GdCo2Ge2 [I4/mmm] by r2SCAN meta-GGA => calculated band gap 0.00 eV
PbHfS3 [Pnma] by DD-RSH-CAM with spin-orbit coupling => calculated band gap 1.69 eV
pyrochlore samarium dititanate by an optimally tuned hybrid (remark: 4f levels left out) => calculated band gap 4.78 eV; vs measured: band gap 3.5 eV
LiSn2Se3 [Immm] by r2SCAN+rVV10 => calculated band gap 0.00 eV
Li2CdTiO4 [I-42m] by HSE06 hybrid DFT => calculated band gap 4.54 eV
HoMoN2 [Pnma] by r2SCAN meta-GGA (remark: 4f levels left out) => calculated band gap 0.00 eV
V8O [I4/mmm] by HSE06 hybrid DFT => calculated band gap 0.00 eV
TaWN [P4/nmm] by r2SCAN+rVV10 => calculated band gap 0.00 eV
BaZr4(AsO4)6 [R-3] by HSE06 hybrid DFT => calculated band gap 6.47 eV
BaCaSi [Pnma] by HSE06 hybrid DFT => calculated band gap 0.57 eV
Ti6VO12 [P1] by r2SCAN+U => calculated band gap 0.56 eV
SrSn3O4 [P-62c] by HSEsol => calculated band gap 2.19 eV
Ba2CdAs2 [Cmc21] by HSE06 hybrid DFT => calculated band gap 1.02 eV
Ca3CoIrO6 [R-3c] by r2SCAN meta-GGA => calculated band gap 0.37 eV
hawleyite (cadmium sulfide) by DD-RSH-CAM with spin-orbit coupling => calculated band gap 2.68 eV; vs measured: band gap 2.46 eV (zincblende, 298 K)
CuIn3Sb2Te2 [P-4m2] by r2SCAN meta-GGA (remark: without spin-orbit coupling) => calculated band gap 0.07 eV
SrZnSnSe4 [Fdd2] by HSE06 hybrid DFT => calculated band gap 2.57 eV; vs measured: SrZnSnSe4 (orthorhombic): band gap 2.14 eV
platinum digermanide [Pnnm] by DFT (PBEsol) => calculated band gap 0.00 eV; vs measured: band gap 0 eV (metallic, no gap)
CaNiGe2 [Cmcm] by r2SCAN meta-GGA => calculated band gap 0.00 eV
LiNb3O8 [P21/c] by HSE06 hybrid DFT => calculated band gap 4.73 eV; vs measured: band gap 3.76 eV (powder, diffuse reflectance)
Ag2ZnSiO4 [Pc] by DD-RSH-CAM with spin-orbit coupling => calculated band gap 3.62 eV
Zn2SiSe4 [I-42m] by DD-r2SCANH with spin-orbit coupling => calculated band gap 3.56 eV
ScTi2Pb [Cmcm] by r2SCAN meta-GGA => calculated band gap 0.00 eV
hexagonal monocalcium aluminate by r2SCAN meta-GGA => calculated band gap 4.97 eV
CuGa3As2Te2 [P-4m2] by r2SCAN meta-GGA => calculated band gap 0.34 eV
Ti2Mo2C3 [C2/m] by r2SCAN meta-GGA => calculated band gap 0.00 eV
Rb2Zn2O3 [C2/m] by DD-r2SCANH with spin-orbit coupling => calculated band gap 4.41 eV
SrGe(BO3)2 [R-3] by HSE06 hybrid DFT => calculated band gap 6.51 eV
Mg2SnS4 [Pnma] by HSE06 hybrid DFT => calculated band gap 3.31 eV; vs measured: band gap 2.05 eV (orthorhombic, approximate)
tetragonal BaTiO3 [P4mm] by HSE06 hybrid DFT => calculated band gap 3.37 eV; vs measured: band gap 3.3 eV (perovskite, approximate)
spinel zinc manganite by HSE06 hybrid DFT => calculated band gap 3.00 eV; vs measured: band gap 1.7 eV (spinel, p-type)
CsSn2(AsO4)3 [R-3] by HSE06 hybrid DFT => calculated band gap 4.44 eV